Simulation summary

Calculations on GeSSe in P3m1, no. 156 (-0.5% uniaxial strain along [0001]) with r2SCAN+D3(BJ) yield a lattice parameter a of 3.503 Å, a cell parameter along the c axis of 5.964 Å, a ρ of 4.813 g/cm3, a mean nearest-neighbour (NN) spacing of 2.466 Å, a shortest Se–X distance (X in the first shell) of 2.517 Å and a longest Se–X distance (X = first-shell neighbor) of 2.517 Å. In experiments on unstrained GeSSe (β), the density is 3.6 g/cm³ (after shock compression).
With HSE06@PBE, we obtain for cubic potassium bismuthide in Fm-3m, no. 225 a calculated direct band gap of 0.741 eV.
Calculations on CdS (cadmium sulphide) in P63/mmc, no. 194 with PBE yield an E − E_WZ of 182.3 meV per atom.
With PBE, we obtain for cubic zinc sulphide a direction-averaged hole mass m_h (harmonic mean) of 0.364 m₀. In experiments on it, the hole mass is 0.59 m_e (zincblende, 300 K).
Calculations on delafossite CuInO2 in R-3m (at 3 GPa) with PBE yield a calculated direct band gap of 0.858 eV.
With PBE, we obtain for rock-salt LiCl in Fm-3m (at 2.5 GPa) (remark: without LO-TO splitting) a highest-frequency Γ mode without LO–TO splitting of 215 cm⁻¹. In experiments on LiCl (Fm-3m), the highest zone-centre phonon is 201 cm⁻¹ (film, far-infrared transmission).
With HSE06@PBE, we obtain for cubic cadmium telluride (+1% biaxial strain in the (001) plane) a calculated E_g of 1.4 eV. Measurements on unstrained CdTe (F-43m) find a band gap of 1.44 eV (298 K).
Calculations on MoP (molybdenum phosphide) in P-6m2, no. 187 (at 2 GPa) with PBEsol yield an electronic density of states near the Fermi level (within about 0.2 eV) of 0.377 states/eV per atom, a mean carrier speed at the Fermi energy of 6.381 10⁵ m/s, a Drude ħω_p (rms average over x, y and z) of 5.599 eV, an ab-plane unscreened plasma frequency of 5.297 eV, a c-axis unscreened plasma energy of 6.158 eV and an orientation-averaged ρλ product of 11.00 10⁻¹⁶ Ω m².
Calculations on 2H-silicon carbide in P63mc, no. 186 (+2.4% uniaxial strain along [0001]) with GW (G0W0 from PBE) yield a calculated direct band gap of 5.134 eV. As measured, unstrained SiC (3C, F-43m) has a smallest direct gap of 6.0 eV (298 K).
Calculations on HfTi3B8 in P6/mmm with PBEsol yield an elastic constant C33 of 469.3 GPa, an elastic constant C44 of 269.5 GPa, a maximum zone-centre vibrational frequency of the computational cell of 913.8 cm⁻¹, a mixing energy relative to TiB2 and HfB2 in the P6/mmm structure of 20.50 meV per atom, a Poisson's ratio (Hill) of 0.127 and a polycrystalline longitudinal sound velocity of 9.749 km/s.
Calculations on TaMo2CN2 in P3m1, no. 156 (on the lattice of TaNb2CN2) with PBEsol yield a ρ × λ parallel to the c axis of 23.63 10⁻¹⁶ Ω m².
With r2SCAN, we obtain for AlB2-type ZrB2 in P6/mmm (-1.6% biaxial strain in the (11-20) plane) an electronic density of states near the Fermi level (within about 0.2 eV) of 0.097 states/eV per atom, a Drude ħω_p (rms average over x, y and z) of 4.588 eV, an orientation-averaged ρλ product of 22.80 10⁻¹⁶ Ω m², an elastic strain energy of 10.25 meV per atom and a mean biaxial stress (tension positive) of -10.33 GPa.
Calculations on ZB gallium arsenide (-1.2% uniaxial strain along [110]) with bond-order (force field) yield a volume of 23 Å³ per atom. In experiments on unstrained GaAs (F-43m), the volume is 22.59 Å³/atom (diffraction).
With HSE06, we obtain for Hg2SeS in P-4m2 (remark: doubtful: it includes the strain energy of another functional's geometry) a mixing energy relative to HgS and HgSe in the F-43m structure of 6.605 meV per atom.
Calculations on Al2NP in R3m with PET-OMAD-S (machine-learned potential) yield a volume of 15 Å³ per atom.
With GW (G0W0 from PBEsol), we obtain for BN in F-43m a calculated direct band gap of 11.07 eV. Experiment gives BN (hexagonal (layered), P63/mmc) a smallest direct gap of 6.42 eV (film, 300 K, photocurrent excitation spectroscopy).
With PET-OMAD-S (machine-learned potential), we obtain for α-molybdenum diboride (at 20 GPa) a volume of 8 Å³ per atom. Experiment gives MoB2 (P6/mmm) at ambient pressure a volume of 8.27 Å³/atom (diffraction).
With PBEsol, we obtain for YP6 in Pm-3m, no. 221 (remark: doubtful) an electronic density of states near the Fermi level (within about 0.2 eV) of 0.617 states/eV per atom.
With PBEsol, we obtain for CdI2-type palladium ditelluride (+2.4% biaxial strain in the (0001) plane, other dimensions held) a mean nearest-neighbour (NN) spacing of 2.726 Å, a shortest Te–X distance (X in the first shell) of 2.726 Å and a longest Te–X distance (X = first-shell neighbor) of 2.726 Å.
Calculations on Li3In2 in R-3m with PBEsol yield an electron-phonon resistivity at 300 K of 11 μΩ-cm.
With PBEsol, we obtain for layered LCO (+1.5% biaxial strain in the (0001) plane) a min. optical phonon freq. at Γ (imag. as negative) of 234.3 cm⁻¹, a direction-averaged lattice contribution to the thermal conductivity at 300 K of 23.69 W/(m·K), an in-plane (⊥ c) lattice thermal conductivity at 300 K of 32.17 W/(m·K), a lattice thermal conductivity parallel to c (300 K) of 6.727 W/(m·K) and an orientation-averaged phonon thermal conductivity at 300 K for isotopically pure material of 24.09 W/(m·K). In experiments on unstrained LiCoO2 (R-3m), the thermal conductivity is 4 W/(m K) (polycrystal, 280 K, steady-state).
With PBEsol, we obtain for c-boron arsenide a calculated direct band gap of 3.258 eV. In experiments on it, the smallest direct gap is 4.12 eV (298 K, ellipsometry).
Calculations on ordered In0.5Al0.5N in Pmc21, no. 26 (on the lattice of GaAlN2) with PBEsol yield a direction-averaged hole mass m_h (harmonic mean) of 0.768 m₀.
Calculations on D022 vanadium trialuminide in I4/mmm, no. 139 (-2.4% uniaxial strain along [110], other dimensions held) with PBE yield a min. optical phonon freq. at Γ (imag. as negative) of 219.9 cm⁻¹.
With HSE06@PBE, we obtain for rock-salt strontium selenide a calculated E_g of 3.1 eV. In experiments on it, the band gap is 3.81 eV (NaCl type, single crystal, 2 K, indirect, X conduction band to Gamma valence band).
With LDA, we obtain for anti-CdI2-type tantalum hemicarbide a volume of 13 Å³ per atom. When Ta2C (P-3m1) is measured, the volume is 13.77 Å³/atom (293 K, diffraction).
With MACE-MPA-0 (machine-learned potential), we obtain for wurtzite indium nitride in P63mc, no. 186 (at 15 GPa) a volume of 15 Å³ per atom. Experimentally, InN (P63mc) at ambient pressure has a volume of 15.39 Å³/atom (diffraction).
With PBEsol+D3(BJ), we obtain for NaN3 (sodium azide) in R-3m, no. 166 (remark: doubtful: it includes the strain energy of another functional's geometry) a formation energy of -0.2 eV atom⁻¹. In the lab, it shows a formation enthalpy of 22 kJ/mol (298 K).
With PET-OMAD-S (machine-learned potential), we obtain for Rb2IF in P4/mmm, no. 123 a volume of 39 Å³ per atom.
Calculations on ordered RbI0.5Br0.5 in P4/mmm, no. 123 with PBE yield a volume of 48 Å³ per atom.
Calculations on ordered Ta0.25Nb0.75 in P4/mmm, no. 123 with PET-OMat-S (machine-learned potential) yield an elastic constant C11 of 222.6 GPa, an elastic constant C12 of 147.9 GPa, an elastic constant C13 of 147.6 GPa, an elastic constant C33 of 224.0 GPa and an elastic constant C44 of -1.24 GPa.
With EAM (force field), we obtain for Al in Fm-3m (+0.75% biaxial strain in the (001) plane) an elastic strain energy of 0.632 meV per atom and a mean biaxial stress (tension positive) of 0.811 GPa.